DFT results

Within DFT (PBE), the (010) facet of ordered Ta$_{0.5}$Nb$_{0.5}$C in C2/m (6.3 Å thick) is found to have an electron work function of 4.09 eV.
A freestanding sheet of 12R-PbI$_2$ (N = 3 layers) was studied in PBE+D3(BJ), where its electron affinity equals 3.79 eV.
Within MACE-MPA-0 (machine-learned potential), Mg$_2$CdSe$_2$S in Cmc2$_1$ is found to have a cell volume per atom of 26.8 Å³ per atom.
Within vdW-DF-cx, Sn substituting for Sb in Bi4Sb2Te9 in P-1 (1 in 4) (remark: doubtful: it includes the strain energy of another functional's geometry) is found to have a substitution energy of -0.24 eV.
Within DFT (PBEsol), a zinc-on-germanium substitution in ordered TiSi$_{0.5}$Ge$_{0.5}$ in P2/m ((001) biaxial strain ε$_∥$ = +1.5% (ordered-cell indexing), 1 of 6 sublattice sites) is found to have a N(E) within ~0.4 eV of E$_F$ of 0.635 states/eV per atom.
BiRuO3 in R3c was studied in DFT (PBE), where its lattice parameter a equals 5.797 Å and its length of lattice vector c equals 12.73 Å.
TiCoCuAl in P4mm was studied in SevenNet-0 (machine-learned potential) (remark: without LO-TO splitting), where its highest Γ-point phonon frequency equals 291 1/cm.
A freestanding sheet of ordered Zr$_{0.5}$Ti$_{0.5}$Br in P3m1 (number of layers: 1) was studied in DFT-LDA (remark: doubtful: it includes the strain energy of another functional's geometry), where its formation energy from the elements equals -1.09 eV per atom.
Within DFT-LDA, ordered In$_{0.5}$Ga$_{1.5}$O$_3$ in R3 is found to have a calculated E$_g$ of 2.38 eV. Experiment gives In0.5Ga1.5O3 (alloy, monoclinic beta-Ga2O3 type (dominant), C2/m) a band gap of 4.55 eV (film).
Within DFT (PBEsol), CaSn$_3$Se$_3$S in Pm-3m is found to have a formation energy from the elements of -0.85 eV per atom.
Within DFT (PBEsol), the (11-20) facet of ordered Ga$_{0.75}$Al$_{0.25}$As in P3m1 (10.1 Å thick) is found to have a calculated minimum vertical band gap of 1.320 eV. When Ga0.75Al0.25As (alloy, F-43m) is measured, the band gap is 1.81 eV (film, 300 K, direct, reflectivity).
Within r2SCAN+rVV10, a freestanding sheet of PbBr$_2$ in P3m1 (number of layers: 1) is found to have an electron affinity of 4.06 eV.
The (010) facet of HfSnO$_4$ in Cmmm (13.6 Å thick) was studied in HSE06@PBE, where its calculated minimum vertical band gap equals 3.713 eV.
Br substituting for Se in Mg4SSeTe2 in Pm (1 in 4) was studied in MACE-MPA-0 (machine-learned potential), where its substitution energy equals 0.32 eV.
MnIrB$_2$P$_2$ in P1 was studied in DFT (PBEsol), where its N(E) within ~0.4 eV of E$_F$ equals 0.316 states/eV per atom.
Within DFT (PBE), Ni$_3$PtGeSi$_3$ in Pm is found to have a N(E) within ~0.4 eV of E$_F$ of 0.322 states/eV per atom and a formation energy referenced to the Pm phases of Pt$_4$GeSi$_3$ and Ni$_4$GeSi$_3$ of -2.952 meV atom⁻¹.
Within SevenNet-0 (machine-learned potential), a neutral Mg vacancy in MgBeZn2S4 in R3m (32-atom cell, from the pure elements) is found to have a formation energy E$_f$ of 4.84 eV.
The (100) surface of SnSiO4 in P-421m (6.7 Å film) was studied in DFT-LDA, where its electron affinity equals 6.05 eV.
InAl$_2$P$_2$As in P3m1 was studied in r2SCANh, where its calculated largest eigenvalue gap in the neighborhood of the Fermi level equals 2.183 eV and its calculated E$_{LUMO}$ − E$_{HOMO}$ equals 2.183 eV.
Within DFT (r2SCAN), a slab model of the (10-10) surface of ZrN (approximately 8 Å thick, with Ta on the outermost Zr sites) is found to have a N(E) within ~0.2 eV of E$_F$ of 0.256 states/eV per atom.
The (11-20) facet of ordered Ga$_{0.25}$Al$_{0.75}$P$_{0.75}$As$_{0.25}$ in R3m (9.7 Å thick) was studied in DFT (PBEsol), where its ionization energy equals 5.45 eV.
Within DFT (r2SCAN), the (001) surface of beta-MoB in Cmcm (7.7 Å film) is found to have an electron work function of 4.21 eV.
Within DFT (r2SCAN), ZrSe$_3$ in P2$_1$/m (remark: doubtful: it includes the strain energy of another functional's geometry) is found to have a formation energy from the elements of -1.22 eV per atom.
Within DFT (PBEsol), CdGeN$_2$ in P3m1 is found to have a cell volume per atom of 13.4 Å³ per atom.